Simulation summary

Pb₃ZrTi₂O₉ (P3̄m1)
functional: PBE
remark: without LO-TO splitting
highest zone-center phonon frequency: 802 cm-1

ordered Ga₀.₅Al₀.₅P₀.₂₅Sb₀.₇₅ (Pm), +2.25% biaxial strain in (001), no Poisson relaxation
functional: PBEsol
remark: without LO-TO splitting
highest zone-center phonon frequency: 368 cm-1

ordered Ge₀.₈₇₅Sn₀.₁₂₅ (P3m1)
functional: GFN1-xTB (tight binding)
remark: without LO-TO splitting
highest zone-center phonon frequency: 242 cm-1
experimental value: Ge0.875Sn0.125 (alloy, diamond cubic, biaxially strained, Fd-3m): highest zone-centre phonon 291.1 cm⁻¹ (film, 300 K, Raman spectroscopy)

Sr₂ZnN₂ (I4/mmm), -1% (001) biaxial strain
functional: PET-MAD-S 1.6 (machine-learned potential)
remark: without LO-TO splitting
highest zone-center phonon frequency: 676 cm-1

ordered In₀.₆Al₀.₄P₀.₂Sb₀.₈ (R3m)
functional: MACE-MPA-0 (machine-learned potential)
remark: without LO-TO splitting
highest zone-center phonon frequency: 389 cm-1

hexagonal WSi₂ (P6₂22), -4.5% (0001) biaxial strain
functional: PBEsol
remark: without LO-TO splitting
highest zone-center phonon frequency: 498 cm-1
experimental value: WSi2 (I4/mmm): highest zone-centre phonon 450 cm⁻¹ (film, Raman scattering)

L12 LuAl₃, +2% biaxial strain in (001), no Poisson relaxation
functional: PBEsol
remark: without LO-TO splitting
highest zone-center phonon frequency: 273 cm-1

AlBNAs (Pmm2)
functional: PET-OMat-S (machine-learned potential)
remark: without LO-TO splitting
highest zone-center phonon frequency: 899 cm-1

Nb₂CIn MAX phase
functional: PBEsol
remark: without LO-TO splitting
highest zone-center phonon frequency: 651 cm-1

Sn2ScTaO6 (Amm2)
functional: MACE-MPA-0 (machine-learned potential)
remark: without LO-TO splitting
highest zone-center phonon frequency: 667 cm-1

zinc-blende MgSe (F4̄3m)
functional: LDA
remark: without LO-TO splitting
highest zone-center phonon frequency: 279 cm-1

CuGaI₄ (P2/m)
functional: PET-OMAD-S+D3(BJ) (machine-learned potential)
remark: without LO-TO splitting
highest zone-center phonon frequency: 182 cm-1

HfSiO₄ (Cmmm), +2.4% (001) biaxial strain
functional: AM05
remark: without LO-TO splitting
highest zone-center phonon frequency: 802 cm-1
experimental value: unstrained HfSiO4 (I41/amd): highest zone-centre phonon 1018 cm⁻¹ (Raman spectroscopy)

ordered Hf₀.₄Zr₀.₆N (R3̄m)
functional: PET-MAD-S 1.6 (machine-learned potential)
remark: without LO-TO splitting
highest zone-center phonon frequency: 506 cm-1

CdI2-type IrTe₂
functional: PET-OMat-S (machine-learned potential)
remark: without LO-TO splitting
highest zone-center phonon frequency: 167 cm-1

MgAl₃B₈ (Pmmm), +2.4% (001) biaxial strain
functional: PBEsol
remark: without LO-TO splitting
highest zone-center phonon frequency: 950 cm-1

Be₃ZnO₄ (I4̄2m)
functional: PBEsol
remark: without LO-TO splitting
highest zone-center phonon frequency: 786 cm-1

HfNb₃Ge₄ (Pmmn)
functional: MACE-MPA-0 (machine-learned potential)
remark: without LO-TO splitting
highest zone-center phonon frequency: 241 cm-1

TiNbC₂ (P4/mmm)
functional: PET-OMat-S (machine-learned potential)
remark: without LO-TO splitting
highest zone-center phonon frequency: 596 cm-1

PbHgS₂ (P3m1)
functional: LDA
remark: without LO-TO splitting
highest zone-center phonon frequency: 278 cm-1

TiS₂ (P3̄m1), under uniaxial strain of +1.2% in the [11̄00] direction
functional: LDA
remark: without LO-TO splitting
highest zone-center phonon frequency: 390 cm-1

HfTe₂ (P3̄m1), under uniaxial strain of -4.5% in the [11̄00] direction
functional: PBE+D3(BJ)
remark: without LO-TO splitting
highest zone-center phonon frequency: 189 cm-1

Li₂AgP (Cmcm)
functional: PBE
remark: without LO-TO splitting
highest zone-center phonon frequency: 401 cm-1

ThB12 (Fm-3m)
functional: PBEsol
remark: without LO-TO splitting
highest zone-center phonon frequency: 970 cm-1